rhombohedral Zr₂WTi₂C₅ in R3m, No. 160, +2% [0001] uniaxial strain by PBEsol => volume per atom 11 Å3/atom
tetragonal V₅CuOs₄ in P4/mmm, No. 123 by PBEsol => volume per atom 13 Å3/atom
orthorhombic LiZr₄In in Cmmm, No. 65 by HSE12s+SOC => volume per atom 22 Å3/atom
Sr2Co3Sb4 in P-4m2 by PET-OMat-S (machine-learned potential) => volume per atom 23 Å3/atom
rhombohedral CuInTe₂ in R3m, No. 160 by r2SCAN => volume per atom 30 Å3/atom [lab value: CuInTe2 (I-42d): volume = 29.33 Å³/atom (diffraction)]
tetragonal Ti₇As in I4/mmm, No. 139 by r2SCAN => volume per atom 17 Å3/atom
tetragonal HfAg₃ in P4/nmm, No. 129 by PBEsol => volume per atom 18 Å3/atom
MgCdBe2S4 in P3m1 by PBEsol => volume per atom 19 Å3/atom
trigonal Zr₂TiS₄Se₂ in P3m1, No. 156 by LDA => volume per atom 20 Å3/atom
monoclinic Cd₃Sn₂Se₂Te₃ in C2/m, No. 12, (001) in-plane biaxial strain of +0.75% by HSE06 => volume per atom 28 Å3/atom
cubic Mg₂Y₆N in Fm-3m, No. 225 by PBEsol+D3(BJ) => volume per atom 25 Å3/atom
tetragonal Fe₄Pd₃Ni in I4/mmm, No. 139, (001) in-plane biaxial strain of -0.8% by EAM (force field) => volume per atom 13 Å3/atom
orthorhombic Ag₂UO₄ in Cmmm, No. 65 by PBEsol => volume per atom 16 Å3/atom
monoclinic GeCu₂O₄ in C2/c, No. 15, (110) in-plane biaxial strain of -1.5% by r2SCAN => volume per atom 11 Å3/atom
hexagonal RbTlSc₂S₄ in P-6m2, No. 187 by r2SCAN => volume per atom 24 Å3/atom
Ba5Hf4Se13 in I4/mmm by r2SCAN => volume per atom 29 Å3/atom
tetragonal VRu₂Ga in P4₂/mmc, No. 131 by r2SCAN => volume per atom 13 Å3/atom
tetragonal AgHg₂GaTe₄ in I-42m, No. 121, (001) in-plane biaxial strain of -2.25% by PET-OMat-S (machine-learned potential) => volume per atom 34 Å3/atom
1T-NbTe2 in P-3m1, -0.8% uniaxial strain along [11-20] by optB88-vdW => volume per atom 29 Å3/atom [lab value: unstrained NbTe2 (C2/m): volume = 26.20 Å³/atom (diffraction)]
monoclinic HfV₂SnS₈ in P2/m, No. 10, ↑↓↑↓ spin stacking of (001) planes by HSE06+D3(BJ) => volume per atom 19 Å3/atom
tetragonal Ba₂RuPbS₆ in P4/mmm, No. 123, pressurized to 4 GPa by MACE-MPA-0 (machine-learned potential) => volume per atom 24 Å3/atom
Sr2Cu2O5 in Pbam, -3% uniaxial strain along [001] by r²SCAN+D3(BJ) => volume per atom 12 Å3/atom
monoclinic Au₈InSn₂ in C2/m, No. 12 by HSE03 => volume per atom 19 Å3/atom
ZnSbAs in P3m1, -1.5% biaxial strain in the (0001) plane by r2SCAN => volume per atom 21 Å3/atom
rhombohedral Pb₇STe₆ in R-3m, No. 166, pressurized to 4 GPa by MACE-MPA-0 (machine-learned potential) => volume per atom 31 Å3/atom
tetragonal Au₃Ag₄Si in P4/mmm, No. 123, pressurized to 9 GPa by PBEsol => volume per atom 16 Å3/atom
Y3ScGa2Se6 in Cm, +0.8% biaxial strain in the (100) plane by r2SCAN => volume per atom 25 Å3/atom
tetragonal NaNi₂AlSe₄ in I-42m, No. 121 by PET-OMat-S (machine-learned potential) => volume per atom 22 Å3/atom
trigonal ZrSn₂Se₆ in P-31c, No. 163 by rev-vdW-DF2 => volume per atom 26 Å3/atom
Ca3GeO5 in I4/mcm by r2SCAN => volume per atom 13 Å3/atom
cubic Mg₂RuH₆ in Fm-3m, No. 225, -2% [111] uniaxial strain by PBEsol => volume per atom 8 Å3/atom
monoclinic Ag₂CdSnSTe₃ in Cc, No. 9 by PBEsol => volume per atom 30 Å3/atom